V2O3 (Ia-3); WC; maximum local spin moment: 1.568 Bohr magnetons [lab value: ordered moment 0.71 μB (cubic bixbyite, for V, 4 K, neutron powder diffraction)]
FeMgO<sub>3</sub> (R-3, #148), +4.5% equibiaxial strain in (0001); HSEsol; maximum local spin moment: 2.173 Bohr magnetons
FeInO<sub>2</sub> (Fddd, #70); PBE+U; maximum local spin moment: 3.700 Bohr magnetons
NiMnK<sub>2</sub>F<sub>7</sub> (Imma, #74); r2SCAN meta-GGA; maximum local spin moment: 3.730 Bohr magnetons